First-principles data

SrO in F-43m, at the lattice parameters of BaO by r2SCAN (remark: without LO-TO splitting) -> highest optical phonon frequency at Γ 227 cm⁻¹ [lab value: unstrained SrO (Fm-3m): highest zone-centre phonon = 227 cm⁻¹ (infrared dielectric response)]
TeI3 in Cm by PET-MAD-S 1.6+D3(BJ) (machine-learned potential) (remark: without LO-TO splitting) -> highest optical phonon frequency at Γ 184 cm⁻¹
VP in I41md by PET-OMat-S (machine-learned potential) (remark: without LO-TO splitting) -> highest optical phonon frequency at Γ 396 cm⁻¹
Al3NP2 in C222 by PET-OMAD-S+D3(BJ) (machine-learned potential) (remark: without LO-TO splitting) -> highest optical phonon frequency at Γ 586 cm⁻¹
MgLaNi2Si2 in P-3m1 by PBEsol (remark: without LO-TO splitting) -> highest optical phonon frequency at Γ 358 cm⁻¹
Cd2Hg2SeS2Te in Pm, uniaxial strain ε = +2% along [010] by SG4 (remark: without LO-TO splitting) -> highest optical phonon frequency at Γ 260 cm⁻¹
La2PtAu in R-3m by HSE06 (remark: without LO-TO splitting) -> highest optical phonon frequency at Γ 130 cm⁻¹
Sc3Se in Cmcm by PET-OMAD-S (machine-learned potential) (remark: without LO-TO splitting) -> highest optical phonon frequency at Γ 253 cm⁻¹
ScIn2AlN4 in R-3m, at 2 gigapascals by PBEsol (remark: without LO-TO splitting) -> highest optical phonon frequency at Γ 641 cm⁻¹
V2In in I4/mmm, -1% biaxial strain in the (001) plane by N12 (remark: without LO-TO splitting) -> highest optical phonon frequency at Γ 296 cm⁻¹
PdGeS4 in P2/m by vdW-DF-C09 (remark: without LO-TO splitting) -> highest optical phonon frequency at Γ 351 cm⁻¹
BaCu4As2 in Cmmm by r2SCAN (remark: without LO-TO splitting) -> highest optical phonon frequency at Γ 248 cm⁻¹
NaGeO6I in P312, -3% biaxial strain in the (0001) plane, other dimensions held by PET-OMat-S (machine-learned potential) (remark: without LO-TO splitting) -> highest optical phonon frequency at Γ 701 cm⁻¹
Ta2InC in R3m by r2SCAN (remark: without LO-TO splitting) -> highest optical phonon frequency at Γ 652 cm⁻¹
BaAl2Ge2O8 in P-3 by PET-OMat-S (machine-learned potential) (remark: without LO-TO splitting) -> highest optical phonon frequency at Γ 1036 cm⁻¹
V8Pd in I4/mmm, at 1.5 gigapascals by PET-OMAD-S (machine-learned potential) (remark: without LO-TO splitting) -> highest optical phonon frequency at Γ 302 cm⁻¹
Na2CdSTe in P3m1, +2.25% shear strain between [1-100] and [0001] by r2SCAN (remark: without LO-TO splitting) -> highest optical phonon frequency at Γ 253 cm⁻¹
NbIrCo2 in P4/mmm, +1.6% (110) biaxial strain by PET-OMat-S (machine-learned potential) (remark: without LO-TO splitting) -> highest optical phonon frequency at Γ 213 cm⁻¹
CaCr2As2 in P-3m1 by r2SCAN (remark: not the ground state; without LO-TO splitting) -> highest optical phonon frequency at Γ 224 cm⁻¹
LiZnBO3 in P-1 by MACE-MPA-0+D3(BJ) (machine-learned potential) (remark: without LO-TO splitting) -> highest optical phonon frequency at Γ 1236 cm⁻¹
KSnFI2 in P21/m, -1.5% (001) biaxial strain by HSE06+D3(BJ) (remark: without LO-TO splitting) -> highest optical phonon frequency at Γ 406 cm⁻¹
KNa2Au3SbP in R3m, -1.6% (0001) biaxial strain by r2SCAN (remark: without LO-TO splitting) -> highest optical phonon frequency at Γ 326 cm⁻¹
CoAlSi in P21/m by HSE03 (remark: without LO-TO splitting) -> highest optical phonon frequency at Γ 459 cm⁻¹
YbPt2Si2 in I4/mmm by PBEsol (remark: without LO-TO splitting) -> highest optical phonon frequency at Γ 445 cm⁻¹